Ga2PAs (P3m1) was studied in DFT-r2SCAN, where its volume equals 21 Å3/atom.

Within PET-MAD-S 1.6+D3(BJ) (machine-learned potential), chalcopyrite LiGaTe2 (I-42d) is found to have a volume of 29 Å3/atom.

Within PET-MAD-S 1.6 (machine-learned potential), LaVN2F2 (Imma) is found to have a volume of 16 Å3/atom.

Within DFT-r2SCAN, GaAl2As3 (P3m1) is found to have a volume of 23 Å3/atom.

Al6VGaO12 (R3) was studied in DFT-PBEsol, where its volume equals 9 Å3/atom.

As measured, NbNO (P21/c) has a volume of 10.65 Å³/atom (diffraction). baddeleyite-type NbNO was studied in DFT-PBE, where its volume equals 11 Å3/atom.

monoclinic ordered Sb2Te1.5Se1.5 (#8) was studied in MACE-MPA-0 (machine-learned potential), where its volume equals 32 Å3/atom.

Within PET-MAD-S 1.6 (machine-learned potential), BiSbSeTe2 (Cm) is found to have a volume of 33 Å3/atom.